Simulation summary

Calculations on hexagonal La5Mg in P-62m with r2SCAN meta-GGA yield a bulk resistivity times mean free path along the axis where the product is largest of 19.3 ×10⁻¹⁶ Ω m².

Calculations on tetragonal LaTeCl in P4/nmm with r²SCAN+rVV10 yield an effective mass of electrons of 0.44 m_0.

Calculations on monoclinic Pb5S2I6 in C2/m with HSE06 hybrid DFT yield a calculated minimum direct band gap of 2.45 eV, a calculated band gap including spin-orbit coupling of 1.93 eV and a calculated spin-orbit-corrected direct band-gap energy of 1.98 eV. In experiments on Pb5S2I6 (C2/m), the band gap is 1.73 eV (diffuse reflectance) and the optical gap is 2.0 eV (approximate value, reflection spectra).

With r2SCAN meta-GGA, we obtain for monoclinic Sc5S7 in C2/m an unscreened Drude plasma energy of 2.05 eV, a minimum principal-axis bare plasma energy ħω_p,min of 0.87 eV, a lowest plasmon energy ħω_pl of 19.52 eV, a solar absorptance αs (opaque) of 74 %, a visible light transmittance of a 10 nm film of 80 % and a width of the hyperbolic frequency range of 0.41 eV.

Calculations on cubic LiEuH3 in Pm-3m with r2SCAN meta-GGA yield a mean net atomic charge of Li from Bader analysis of 0.85 e, a mean net atomic charge of Eu from Bader analysis of 1.39 e and a mean net atomic charge of H from Bader analysis of -0.75 e.

With r2SCAN meta-GGA, we obtain for monoclinic CaPd3As2 in C2/m a bulk resistivity times mean free path along the axis where the product is largest of 38.6 ×10⁻¹⁶ Ω m².

Calculations on L21 Fe2TiGe with r2SCAN meta-GGA yield a non-SOC r2SCAN band gap of 0.51 eV.

Calculations on monoclinic Zr2Au in C2/m with r2SCAN meta-GGA yield a real part of the dielectric function at 633 nm of 1.3 and a dielectric loss factor ε″ at 633 nm wavelength of 25.